At the PBE+D3(BJ) level, the (001) surface plane of sodium hexafluorophosphate (Fm-3m, no. 225) (t_film = 3.9 Å) shows a computed E_gap of 7.1 eV. According to DFT (PBE), titanium dioxide (P42/nmc, no. 137) has a computed E_gap of 2.6 eV. Measurements on TiO2 (phase not stated) find a band gap of 3.2 eV (pure). At the DFT (PBE) level, the (101) surface plane of lanthanum manganese silicide (LaMn2Si2) (I4/mmm, no. 139) (t_film = 3.7 Å) shows a computed E_gap of 0.0 eV. According to PBE0, yttrium scandium indium nitride (YScInN3) (Imm2, no. 44) has a computed E_gap of 3.0 eV. According to HSEsol, the (10-10) surface plane of w-aluminum nitride (t_film = 8.1 Å) has a computed E_gap of 3.7 eV. In the lab, bulk AlN (2H, P63mc) shows a band gap of 6.2 eV (300 K). At the DFT (PBE) level, Pd4As3PBr4 (P1) (remark: doubtful: the gap is so narrow that the bands may be crossed or inverted) shows a computed E_gap of 0.0 eV. According to RPBE, a slab model of the (10-10) surface of molybdenum monocarbide (thickness ≈ 8 Å) has a computed E_gap of 0.0 eV. At the DFT (LDA) level, an isolated sheet of 2H-tungsten disulfide (P63/mmc, no. 194) (2-layer-thick film) shows a computed E_gap of 1.4 eV. In the lab, WS2 (2H, P63/mmc) shows an optical gap of 1.99 eV (monolayer, film, photoluminescence). According to DFT (PBEsol), the (11-20) surface plane of cesium palladium carbide (Cs2PdC2) (P-3m1, no. 164) (t_film = 11.5 Å) has a computed E_gap of 1.2 eV. At the DFT (LDA) level, ferroelectric lithium tantalate (R3c, no. 161) shows a computed E_gap of 3.8 eV. Measurements on it find a band gap of 4.8 eV (powder, UV-vis diffuse reflectance). According to DFT (PBEsol), the (100) surface plane of SnSiO4 (Pmn21, no. 31) (t_film = 4.4 Å) (remark: doubtful: the gap is so narrow that the bands may be crossed or inverted) has a computed E_gap of 0.1 eV. At the HSE06@PBE level, a sheet of InS (P63/mmc) (1 layer) shows a computed E_gap of 2.7 eV. When bulk InS (orthorhombic, Pnnm) is measured, the band gap is 1.9 eV.